Benchmark for CeRu2As2 (I4/mmm)

### Lattice constant a
| source | value | notes |
|---|---|---|
| DFT (PBEsol) | 4.142 Å | calculated |
| lab | 4.17 Å | 300 K, powder XRD |

### Net moment
| source | value | notes |
|---|---|---|
| DFT-LDA | 0.048 μB/atom | calculated |
| DFT (PBEsol) | 0.076 μB/atom | calculated |
| OFR2 | 0.158 μB/atom | calculated |
| hybrid DFT (HSE06) | 0.179 μB/atom | calculated |
| r2SCAN-L | 0.164 μB/atom | calculated |
| PBEsol+SOC | 0.085 μB/atom | calculated |
| DFT (r2SCAN) | 0.124 μB/atom | calculated |
| lab | 0.234 μB | saturation moment per atom, powder, in a saturating field, along c, 2 K, high-field magnetisation along the easy axis |

### Lattice constant c
| source | value | notes |
|---|---|---|
| DFT (PBEsol) | 10.21 Å | calculated |
| lab | 10.387 Å | 300 K, powder XRD |